Formula, Space group, Case, Method, Aqueous decomposition free energy ΔG_pbx at 0 V and pH 7 [eV atom⁻¹], "Mole fraction of constituent elements other than O and H leached or evolved as gas at 0 V, pH 7 [%]", Pilling–Bedworth ratio for the O-containing solids formed at pH 7 and 0 V
Li₁₁Ni₂N₅, Cm, pH: 7, "a Pourbaix diagram (r²SCAN, with tabulated energies of ions and oxides)", 1.75, 89, 0.0
La3SbSe3, C2, pH: 7, "a Pourbaix diagram (r²SCAN+rVV10, with tabulated energies of ions and oxides)", 0.77, 64, 0.0
LiVN₂, I4̄2d, pH: 7, "a Pourbaix diagram (r²SCAN, with tabulated energies of ions and oxides)", 1.13, 75, 0.6
UCuPN, P4/nmm, pH: 7, "a Pourbaix diagram (r²SCAN, with tabulated energies of ions and oxides)", 1.26, 50, 0.7